{"formula": "CrMoB2", "sg": "Amm2", "xc": "r²SCAN", "N(E) within ~0.2 eV of EF [states/eV per atom]": 0.529, "average Fermi velocity [10⁵ m/s]": 4.362}
{"formula": "Li9NTe3", "sg": "Pm-3m", "xc": "HSEsol", "theoretical direct gap Eg,dir [eV]": 2.606, "median ħω of optical transitions [eV]": 6.004}
{"formula": "Cd3Be3Se2Te4", "sg": "Cm", "xc": "HSE", "theoretical direct gap Eg,dir [eV]": 2.168}
{"formula": "SbAlF6", "sg": "R-3", "xc": "vdW-DF3-opt1", "average volume per atom [Å³/atom]": 13}
{"formula": "Ni2Np", "sg": "R-3m", "case": "+1.5% uniaxial strain along [0001]", "xc": "r²SCAN", "N(E) within ~0.4 eV of EF [states/eV per atom]": 1.138, "E(ε) − E(0) [meV atom⁻¹]": 1.861, "uniaxial normal stress (compression negative) [GPa]": 2.697}
{"formula": "InB3N4", "sg": "Amm2", "case": "+1.5% biaxial strain in the (010) plane", "xc": "HSE", "theoretical band gap Eg [eV]": 2.0}
{"formula": "GaCrCo2O6", "sg": "R3", "case": "+1.6% biaxial strain in the (0001) plane", "xc": "HSE", "absorption edge at α = 10 μm⁻¹ [eV]": 3.010, "optical reflectivity at a wavelength of 589 nm [%]": 29.43, "n at 589 nm": 3.371, "k (589 nm)": 0.000, "n at 193 nm": 2.156, "k (193 nm)": 1.228}
{"formula": "Pd5Pt2Fe2Mn", "sg": "P4mm", "xc": "r²SCAN", "N(E) within ~0.2 eV of EF [states/eV per atom]": 0.756, "spin polarization ratio near the Fermi energy [%]": -43.40, "largest single-site spin moment (m_max) [Bohr magnetons]": 4.022}
{"formula": "Mn4WNb", "sg": "P-3m1", "xc": "BLYP", "enthalpy of formation [eV per atom]": -0.1}
{"formula": "Bi2Sr2O2Se3", "sg": "C2/m", "case": "-1.5% biaxial strain in the (001) plane", "xc": "MACE-MPA-0 (machine-learned potential)", "average volume per atom [Å³/atom]": 25, "measured": "unstrained Bi2Sr2O2Se3 (P21/c): volume = 24.33 Å³/atom (295 K, diffraction)"}
{"formula": "Li3BiO4", "sg": "I-43m", "xc": "evGW0@r2SCAN", "theoretical direct gap Eg,dir [eV]": 3.712}
{"formula": "Ru4RhHf5", "sg": "P4/mmm", "case": "+2% biaxial strain in the (001) plane", "xc": "GGA-PBEsol", "remark": "doubtful", "N(E) within ~0.2 eV of EF [states/eV per atom]": 0.401}
{"formula": "C12H10Cl2HgN2O4", "sg": "P-1", "case": "at 1 GPa", "xc": "HSE06+D3(BJ)", "remark": "doubtful", "directional harmonic mean hole mass ⟨1/mh*⟩⁻¹ [m_e]": 1.750}
{"formula": "Zr4GaSiC2", "sg": "P-6m2", "case": "+2.4% biaxial strain in the (10-10) plane, other dimensions held", "xc": "GGA-PBEsol", "N(E) within ~0.2 eV of EF [states/eV per atom]": 0.354, "E(ε) − E(0) [meV atom⁻¹]": 19.14, "mean in-plane stress σ∥ (positive = tensile) [GPa]": 7.547}
{"formula": "Pt2HfSe5Te", "sg": "P3m1", "case": "on the lattice of VPt2Se5Te", "xc": "HISS", "theoretical band gap Eg [eV]": 0.0}
{"formula": "NiPdCoFe", "sg": "P2/m", "xc": "GGA-PBEsol", "N(E) within ~0.2 eV of EF [states/eV per atom]": 0.918, "average Fermi velocity [10⁵ m/s]": 3.203, "spin polarization ratio near the Fermi energy [%]": -67.48, "largest single-site spin moment (m_max) [Bohr magnetons]": 2.800}